Computed values

GAM predicts that CuAlO₂ (R-3m, rhombohedral) has a cell volume per atom of 10 Å3/atom. In the lab, it shows a volume of 10.04 Å³/atom (diffraction). r2SCAN+D3(BJ)-ATM predicts that CsLiPdF₆ (P312, trigonal) has a total (electronic + ionic) dielectric constant of 5. r²SCAN gives HfTaSi (Ima2, orthorhombic) a ρ of 12.52 g/cm3, an average nearest-neighbour interatomic distance of 2.651 Å, an a of 5.128 Å, a lattice parameter b of 6.337 Å, a c lattice constant of 6.324 Å and a shortest interatomic distance involving Ta of 2.686 Å. LDA gives ZrAgAl₂ (P4/mmm, tetragonal) an electronic density of states near the Fermi level (within about 0.2 eV) of 0.378 states/eV per atom and a mean magnitude of the group velocity on the Fermi surface of 5.836 10⁵ m/s. PBEsol predicts that Mg₄LiAg₂ (R-3m, rhombohedral) has a calculated band gap of 0.0 eV. r2SCAN+rVV10 gives MgGeZn₂O₄ (Pmm2, orthorhombic) (remark: doubtful) a harmonic average of the effective mass of holes over crystal directions of 2.008 m0. rVV10 predicts that Hf3Se2S3Te (P1) has a bulk elastic modulus of 34 GPa. r²SCAN gives PbBi₂ZrO₆ (R3, rhombohedral) an effective mass of electrons of 0.84 m0. r²SCAN gives Ga2S3 (R-3c) a ρ of 4.303 g/cm3, an average nearest-neighbour interatomic distance of 2.390 Å, an a of 6.147 Å, a c lattice constant of 16.67 Å and a ⟨d_NN⟩ (Ga site, 6-fold coordination) of 2.466 Å. Experiment gives Ga2S3 (hexagonal) a density of 3.7 g/cm³. PBEsol gives Nb₃WNi₂Al₆ (R3m, rhombohedral) an electronic density of states near the Fermi level (within about 0.4 eV) of 0.482 states/eV per atom, a VRH shear modulus G of 122.1 GPa, a polycrystalline Young's modulus (Hill) of 298.1 GPa, a maximum phonon frequency at Γ (simulation cell) of 555.0 1/cm, an energy relative to the composition-weighted average of W₂NiAl₃ and Nb₂NiAl₃ in their R-3m forms of -12.03 meV per atom and a ν_VRH of 0.221. PBEsol predicts that Ru₇Al₂ (P-3m1, trigonal) has a v_t (polycrystal) of 2.865 km s⁻¹ and a θ_D from the mean sound velocity of 402.4 K. HSE06+D3 gives OF₂ (I4₁/amd, tetragonal) (pressurized to 1 GPa) a cell volume per atom of 15 Å3/atom. PBEsol gives TaPd2P2 (P-3m1) a cell volume per atom of 15 Å3/atom. HSE06 predicts that Ti₂Ru₃Sn (P-3m1, trigonal) has a cell volume per atom of 15 Å3/atom. PBEsol gives SrPdAg (P-6m2, hexagonal) a ρλ perpendicular to the c-axis of 13.39 10⁻¹⁶ Ω m² and a (ρλ)_c of 31.94 10⁻¹⁶ Ω m². PBEsol predicts that KGaAsH (P3m1, trigonal) has a calculated band gap of 1.0 eV. PBEsol predicts that TaAu (Cmme) has a ν_VRH of 0.425, a v_L (polycrystal) of 3.631 km s⁻¹, a v_t (polycrystal) of 1.310 km s⁻¹ and a θ_D from the mean sound velocity of 171.6 K. PBEsol predicts that Al₂BAs₃ (P3m1, trigonal) (biaxially strained by +1% in the (0001) plane) has a calculated E_g (direct) of 0.327 eV. vdW-DF2 gives HfAg₅ (P4/mmm, tetragonal) an electronic density of states near the Fermi level (within about 0.2 eV) of 0.563 states/eV per atom. SevenNet-0 (machine-learned potential) gives AlGa2B2P5 (Imm2) a cell volume per atom of 17 Å3/atom. PBEsol predicts that Cd₈S₆SeTe (R3m, rhombohedral) has a heat of formation of -0.6 eV per atom. r2SCAN+D3(BJ) predicts that ordered Y₂Se₀.₅S₂.₅ (Cm, monoclinic) has a direction-averaged optical dielectric constant of 5.561 and a directionally averaged long-wavelength refractive index of 2.358. r²SCAN gives Ba₂NiPdO₆ (P-3m1, trigonal) a cell volume per atom of 14 Å3/atom. r²SCAN predicts that orthorhombic ZnGeN₂ (uniaxially strained by +1% along [100]) has a distance from zinc to the furthest atom in its first coordination sphere of 2.050 Å and a ⟨ε_⊥⟩ of -0.247 %.